Formula, Space group, System, Method, Remark, Result, measured
Lu2MgGeO6, "R3, no. 146", under biaxial strain of -1.2% in the (0001) plane, r2SCAN, without LO-TO splitting, top optical phonon 704 cm-1, -
ZnRa2F6, "P-3m1, no. 164", -, r2SCAN+D3(BJ)-ATM, -, computed band gap 6.32 eV, -
Co3N, P6322, +1.5% uniaxial strain along [0001], r2SCAN, doubtful: the result may have an error that comes from the set-up or the analysis, lowest optical phonon at the zone centre (negative if imaginary) -673.4 cm⁻¹, -
zeta′-SnAu5, -, [0001] axis strained uniaxially by +1.5%, PBEsol+D3(BJ), -, computed band gap 0.00 eV, "unstrained SnAu5 (R32): band gap = 0 eV (a metal, no gap)"
Pt5Pd, Cmmm, +3% shear strain between [001] and [100], r2SCAN, -, lowest optical phonon at the zone centre (negative if imaginary) 99.84 cm⁻¹, -
Sn2GePb5, "P3m1, no. 156", -, PET-OMat-S (machine-learned potential), without LO-TO splitting, top optical phonon 154 cm-1, -
BaSn2, Fd-3m, -, PBEsol, -, volume 30.7 Å³/atom, "BaSn2 (P-3m1): volume = 34.65 Å³/atom (293 K, diffraction)"
Hg7S6Se, "R3m, no. 160", -, PBEsol, -, energy of formation -0.20 eV/atom, -
quartz-type GeO2, -, under biaxial strain of +3% in the (0001) plane, PET-OMAD-S (machine-learned potential), without LO-TO splitting, top optical phonon 904 cm-1, unstrained GeO2 (P3121): highest zone-centre phonon = 960 cm⁻¹ (Raman)
β-As2Te3, R-3m, +1.6% biaxial strain in the (0001) plane, LDA, -, lowest optical phonon at the zone centre (negative if imaginary) 33.13 cm⁻¹, -
Ti2LaKO6, "C2/m, no. 12", [010] axis strained uniaxially by +2%, r2SCAN+D3(BJ)-ATM, without LO-TO splitting, top optical phonon 843 cm-1, -
Cu2O, Pn-3m, +3% uniaxial strain along [110], r2SCAN, -, density 6.205 g/cm³; mean distance to the nearest neighbour 1.840 Å; shortest distance from Cu to its first shell of neighbours 1.838 Å; longest distance from Cu to its first shell of neighbours 1.843 Å; mean transverse strain -1.435 %, "unstrained Cu2O (cuprite, Pn-3m): density = 6.1 g/cm³ (specific gravity)"
Al2Mg6La, "P4/mmm, no. 123", -, r2SCAN, -, resistivity from phonons at 300 K (in the basal plane) 13.39 μΩ cm; resistivity from phonons at 300 K (along c) 14.06 μΩ cm; electron-phonon coupling constant λ 0.275; electrons' mean free path at 300 K 14.10 nm, -
Ga2IrRu, "P4/mmm, no. 123", -, PBEsol+DMFT, -, largest lasting moment of a d shell in the paramagnet 0.036 μB; largest instantaneous moment of a d shell 1.421 μB; mass enhancement of the quasiparticles 1.079, -
TaTiMo4, P-3m1, -, PET-OMat-S (machine-learned potential), -, bulk modulus 214 GPa, -
ZnPb3STe2Se, "Pm, no. 6", [001] axis strained uniaxially by +2.4%, HSE03, -, computed smallest direct gap 1.162 eV, -